compound & symmetry & case & experiment & method & result \\
\hline
Cd3MnS4 & P-43m & - & - & DFT-r2SCAN & E_form -0.88 eV/atom \\
MoCoB & Pnma & - & - & DFT-PBE & total magnetic moment per atom 0.00 Bohr magnetons per atom \\
K₂SiN₂ & Ibam & NM calculation & - & r2SCAN+rVV10 & D_calc 2.77 g cm⁻³; cohesive energy per atom 4.01 eV/atom \\
Co₂WCl₇ & Pmc2₁ & - & - & r2SCAN+U & E_form -1.02 eV/atom \\
RhSbP & P2₁/c & - & - & DFT-HSE06 & theoretical minimum direct band gap 0.83 eV \\
Rb₂KGaF₆ & Fm3̄m & - & - & DFT (LDA) & mean atomic volume 15.8 Å³/atom \\
cubic Hf₃N₄ & - & - & density 13.06 g/cm³ (cubic (c-Hf3N4)) & r2SCAN+rVV10 & D_calc 13.15 g cm⁻³; decomposition energy ΔEd (compound minus competing phases) 63 meV atom⁻¹; cohesive energy per atom 7.49 eV/atom \\
Cu2ZnGeSe4 & I-4 & - & band gap 1.38 eV (powder, diffuse reflectance) & DFT-HSE06 & theoretical minimum direct band gap 1.05 eV \\
CeIrSi2 & Cmcm & - & - & DFT-r2SCAN & mean atomic volume 18.5 Å³/atom \\
Ba₃As₄O₁₂Br₂ & P3̄ & - & - & r2SCAN+rVV10 & total magnetic moment per atom 0.00 Bohr magnetons per atom \\
Co₂InSe₄ & Pmn2₁ & - & - & DFT-r2SCAN & largest site-resolved magnetic moment 2.21 μ_B; μ0M 0.00 T; magnitude of the spin polarisation P at the Fermi energy 0.0 %; energetic preference for ferromagnetism over the lowest-lying alternative ordering -93 meV per magnetic atom \\
NaAlS₂ & R3̄m & - & - & an optimally tuned hybrid & theoretical VBM–CBM gap 4.32 eV \\